Simulation summary

r²SCAN-L gives hexagonal zirconium nitride (P6₃/mmc) a calculated electronic band gap of 0.0 eV. As measured, ZrN (Fm-3m) has a band gap of 0 eV (a metal, no gap).
HSE06 gives monoclinic ordered In₀.₅Al₀.₂₅Ga₀.₂₅S (C2) a calculated electronic band gap of 0.9 eV.